When the rubidium yttrium bromide Rb3YBr6 [#148] is calculated with PBEsol, the incompressibility is 12 GPa. When the magnesium titanium indium nitride MgTi4InN2 [#187] is calculated with PBEsol, the heat of formation is -1.13 eV/atom. We ran r2SCAN on spinel Ni2GeO4 (under 8 GPa) (remark: without LO-TO splitting) and found that its highest optical phonon frequency at Γ is 777 cm-1. When HgZn3Te4 [Cm] is calculated with PET-OMAD-S (machine-learned potential), the incompressibility is 46 GPa. We ran HSEsol on InBNP [R3m] (at 10 GPa) and found that its theoretical bandgap energy is 1.06 eV. When the cesium zinc thallium fluoride CsZnTlF4 [#107] (ε = +3% along [001], all other strain components zero) is calculated with HSE06, the theoretical bandgap energy is 5.36 eV. When Zr4GeC2S [#187] is calculated with PBEsol (remark: without LO-TO splitting), the highest optical phonon frequency at Γ is 576 cm-1. We ran PBEsol on the potassium lithium scandium iodide K2LiScI6 [#87] and found that its heat of formation is -1.51 eV/atom. When the titanium lead boride Ti3PbB [#221] (same cell size and shape as Ti3GaB) is calculated with LDA, the minimum optical phonon frequency ω_min at the Γ point (imaginary modes negative) is 150.8 cm-1. When W3MoS5Se3 [P3m1] (-0.8% uniaxial strain along [11-20]) is calculated with TASK, the theoretical bandgap energy is 0.84 eV. We ran HSE06 on the tantalum telluride TaTe4 [#124] ([110]–[001] shear strain: +1.12%) and found that its theoretical bandgap energy is 0.00 eV. Experiment gives unstrained TaTe4 (P4/mcc) a band gap of 0 eV (metallic, no gap). When intermetallic BaSrAuZn [#160] is calculated with PBEsol, the electrical resistivity at 300 K is 41.3 micro-ohm cm.